First-principles data

Task: estimate the rev-vdW-DF2 result for In2AlPAs2 (Imm2) (+3% shear strain between [010] and [001]) (remark: doubtful: the gap is so narrow that the bands may be inverted).
Answer: hole effective mass (harmonic mean over directions) 0.066 m_0

Q: What does SevenNet-0 (machine-learned potential) give for tetragonal Ba2NbSnO6 (P4/mmm)?
A: The Hill-averaged shear modulus GH is 71.56 GPa, the E_Hill is 178.1 GPa, the single-crystal elastic constant C11 is 223.4 GPa, the single-crystal elastic constant C12 is 57.27 GPa, the single-crystal elastic constant C13 is 64.22 GPa and the single-crystal elastic constant C33 is 228.5 GPa.

Q: What does r²SCAN give for Ge3Si (P3m1)?
A: The average volume per atom is 22 Å³ per atom.

Task: estimate the EAM (force field) result for trigonal AgPd (P3m1) (+2.4% biaxial strain in the (11-20) plane).
Answer: strain energy per atom 9.747 meV atom⁻¹ and average in-plane normal stress (+ tensile, − compressive) 4.047 GPa

Q: What does GGA-PBEsol give for tetragonal CoAgCu6 (P4/mmm)?
A: The largest atomic spin magnetic moment is 1.337 μB.

Q: What does GGA-PBE give for trigonal CaMg2As2 (P-3m1)?
A: The average volume per atom is 24 Å³ per atom.
In the lab, it shows a volume of 23.26 Å³/atom (diffraction).

Task: estimate the PBE+D2 result for monoclinic CoCuAl (Pm).
Answer: net spin moment 0.2 μ_B/atom

Q: What does GGA-PBEsol give for cubic Li2O (Pn-3m)?
A: The average volume per atom is 12 Å³ per atom.
As measured, Li2O (Fm-3m) has a volume of 8.23 Å³/atom (diffraction).

Q: What does GGA-PBEsol give for hexagonal TaNbN2 (P-6) (-0.8% biaxial strain in the (0001) plane)?
A: The cell length a is 5.149 Å, the c is 5.810 Å, the theoretical density is 11.27 g/cc, the average nearest-neighbor distance ⟨dNN⟩ is 2.064 Å, the d_min(Ta–first shell) is 2.021 Å and the largest Ta–ligand distance in the first coordination shell is 2.144 Å.

Task: estimate the MACE-MPA-0+D3(BJ) (machine-learned potential) result for ZrSnO4 (C2) (+1.5% biaxial strain in the (001) plane).
Answer: average volume per atom 24 Å³ per atom

Q: What does GGA-PBEsol give for AlSb (Pa-3)?
A: The Vickers hardness (empirical model) is 4.556 GPa, the longitudinal acoustic velocity (polycrystalline average) is 4.498 km s⁻¹, the transverse elastic wave velocity in the polycrystal is 2.547 km s⁻¹ and the elastic-constant Debye temperature TD is 282.7 K.
In the lab, AlSb (F-43m) shows a longitudinal speed of sound of 4.91 km/s, a transverse speed of sound of 2.84 km/s and a Debye temperature of 292 K. In the lab, AlSb (sphalerite, F-43m) shows a Knoop hardness of 395 kgf/mm², or 3.87 GPa (25 g load).

Task: estimate the GGA-PBEsol result for Ti2Mo2C3 (R3m) (-1% biaxial strain in the (0001) plane).
Answer: cell length a 2.987 Å, c 29.87 Å, theoretical density 6.987 g/cc, average nearest-neighbor distance ⟨dNN⟩ 2.103 Å, d_min(Mo–first shell) 2.126 Å and largest Mo–ligand distance in the first coordination shell 2.199 Å

Task: estimate the MACE-MPA-0 (machine-learned potential) result for dhcp Au.
Answer: lowest zone-center optical phonon frequency (negative if imaginary) 28.59 cm-1

Task: estimate the LDA result for orthorhombic In2O2ClBr (Pmm2) (+0.75% shear strain between [100] and [001]).
Answer: strain energy per atom 0.054 meV atom⁻¹ and τ 0.114 GPa

Task: estimate the HSE06@PBE result for B2TaNbO8 (I-4m2).
Answer: calculated smallest valence-to-conduction band gap at the same k-point 5.270 eV

Q: What does GGA-PBEsol give for tetragonal La2ScAlO6 (P4/mmm)?
A: The calculated VBM–CBM gap is 2.8 eV.